Crystal  Symmetry  System  observed  Theory  Remark  Volume [Å³ per atom]
TiAl2  P6/mmm  -  TiAl2 (Cmmm): volume 16.09 Å³/atom (diffraction)  rSCAN  -  15.9
TiNi2  Fd-3m  -  -  DFT-LDA  -  11.7
PdNiIn  P4/nmm  -  -  SevenNet-l3i5 (machine-learned potential)  -  16.4
MgCd2S3  Immm  -  -  DFT-LDA  -  18.5
CdMn2SnO6  R3  -  -  DFT (PBEsol)  -  11.2
Zr2HfC2N  P-3m1  -  -  r2SCAN meta-GGA  -  12.6
Ni4Al  I4/m  -  -  r2SCAN+rVV10  -  10.8
ScPt2Pb  Fm-3m  -  -  r2SCAN meta-GGA  -  18.7
HfFe5  F-43m  under 5 GPa pressure  -  HISS  -  13.5
V6PtCd  Pm-3  -  -  r2SCAN+D3(BJ)  -  13.9
LaCoCu2  R3m  -  -  r2SCAN+rVV10  -  17.7
Ca3SeC3  Cmmm  -  -  MS1  -  21.6
CsRbSr2As2  P4mm  -  -  DFT-LDA  -  37.3
RbAu3Si  R3m  under biaxial strain of +1% in the (11-20) plane  -  DFT (PBEsol)  -  22.9
Al2Ga2SnAs2Se  C2  -  -  PET-MAD-S 1.6 (machine-learned potential)  -  24.8
CoNi3  P4/mmm  -  -  HSE06 hybrid DFT  -  11.0
Nb4VMo  P-3m1  -  -  HSE06 hybrid DFT  -  16.6
RePt2  Cmcm  -  -  CHGNet 0.3.0 (machine-learned potential)  doubtful: it relaxed to a cell whose proportions differ from the given one's by over 8%  15.5
GeSb2Se4  R-3m  -1.5% uniaxial deformation along [0001]  -  DFT-LDA  -  24.1
TaMoCo2  Cmmm  -  -  r2SCAN meta-GGA  -  13.3
ZnO  R3m  -  ZnO (P63mc): volume 11.90 Å³/atom (293 K, diffraction)  DFT (PBEsol)  -  11.9
ScCuRhSi2  I-4m2  -  -  DFT (PBEsol)  -  14.7
2H delafossite YCuO2  -  +1.6% uniaxial deformation along [0001]  -  DFT (PBEsol)  -  15.1
CaC2-type BaO2  -  +0.75% uniaxial deformation along [110]  unstrained BaO2 (I4/mmm): volume 16.33 Å³/atom (diffraction)  r2SCAN+D4  -  16.5